Computed values

MS2 run on YbNaP2S6 in P-1 finished: formation energy = -0.93 eV per atom
revPBE+D3 run on α-MoNa2O4 finished: electronic permittivity = 2.87
r2SCANh run on BiTl2P2S7 in C2/c finished: lattice constant a = 23.291 Å, lattice constant b = 6.759 Å, lattice constant c = 18.896 Å, cell angle β = 120.66 degrees
G₀W₀@r2SCAN, plus r2SCAN's shift by spin-orbit coupling run on TlCl in Pm-3m, at the r2SCAN+rVV10 geometry finished: theoretical least direct gap = 3.45 eV; vs experimental value: smallest direct gap = 3.41 eV (CsCl structure, 4.2 K, X6+ to X6-)
r2SCAN+rVV10, corrected for spin-orbit coupling run on Fe4CaSb12 skutterudite finished: formation energy = -0.10 eV per atom
r2SCAN-L run on BaCuSF in P4/nmm finished: formation energy = -2.19 eV per atom
r2SCAN, at 300 K with vibrations run on cubic SrF2 in Fm-3m finished: volume = 16.5 Å³ per atom; vs experimental value: volume = 15.54 Å³/atom (diffraction)
HSE06 run on Bi4Ge3O12 in I-43d finished: electronic permittivity = 3.87; vs experimental value: electronic permittivity = 4.33 (at room temperature, by infrared reflectivity, on a single crystal)